LaWN3 (space group R3m) was studied in r2SCAN+D4, where its volume equals 12.9 Å³/atom.
ZnAlBS₄ (space group I4̄) was studied in HSE06, where its volume equals 18.9 Å³/atom.
Within r2SCAN+rVV10, SrGa4Se7 (space group Pmn21) is found to have a volume of 26.1 Å³/atom.
HfTeSe₄ (space group P2/m) was studied in r2SCAN+rVV10, where its volume equals 26.8 Å³/atom.
Within HSE06, LiRhGeO₄ (space group Imma) is found to have a volume of 10.3 Å³/atom.
AlSiP (space group R3m) was studied in r2SCAN, where its volume equals 20.5 Å³/atom.
Cs₂SiSe₄ (space group C2/m) was studied in r2SCAN+rVV10, where its volume equals 34.9 Å³/atom. Measurements on Cs2SiSe4 (C2/m) find a volume of 35.12 Å³/atom (298 K, diffraction).
Within r2SCAN+rVV10, InAlTe₂ (space group I4/mcm) is found to have a volume of 30.3 Å³/atom.
Within HSE06, Ga₂SiTe (space group Pna2₁) is found to have a volume of 26.0 Å³/atom.
Within r2SCAN+rVV10, BeCdSn₂As₄ (space group I4̄) is found to have a volume of 24.8 Å³/atom.
HfCu₂ (space group Imma) was studied in r2SCAN, where its volume equals 14.8 Å³/atom.
Within r2SCAN, CeMn4Al8 (space group I4/mmm) is found to have a volume of 15.8 Å³/atom.
BiInTe (space group Pnma) was studied in r2SCAN, where its volume equals 36.2 Å³/atom.
Ga₄Se₃ (space group Pnnm) was studied in r2SCAN+rVV10, where its volume equals 22.6 Å³/atom.
Cd2ZrO4 (space group C2/m) was studied in r2SCAN, where its volume equals 13.7 Å³/atom.
Sr₄Ta₂₅O₄₀ (space group P2/m) was studied in r2SCAN, where its volume equals 12.7 Å³/atom.
Within PBEsol, Y₂Fe₂Si₂C (space group C2/m) is found to have a volume of 14.9 Å³/atom.
TiO(SO₄) (space group Pnma) was studied in r2SCAN, where its volume equals 13.7 Å³/atom. As measured, it has a volume of 12.95 Å³/atom (298 K, diffraction).
Within r2SCAN, MnIrS₄ (space group P2₁/c) is found to have a volume of 14.2 Å³/atom.
Within r2SCAN, Ti₆TlBi (space group Pm3̄) is found to have a volume of 18.7 Å³/atom.
Within r2SCAN+rVV10, CdZn₃Te₄ (space group P4̄3m) is found to have a volume of 29.7 Å³/atom.
Within r2SCANh, rock-salt SrO (space group Fm-3m) is found to have a volume of 17.1 Å³/atom. When it is measured, the volume is 17.19 Å³/atom (298 K, diffraction).
Within r2SCAN, Ca₂PtGe₃ (space group P6/mmm) is found to have a volume of 21.8 Å³/atom. Measurements on it find a volume of 21.75 Å³/atom (diffraction).
Within r2SCAN+rVV10, TiSn₄O₁₀ (space group P4̄2₁m) is found to have a volume of 11.7 Å³/atom.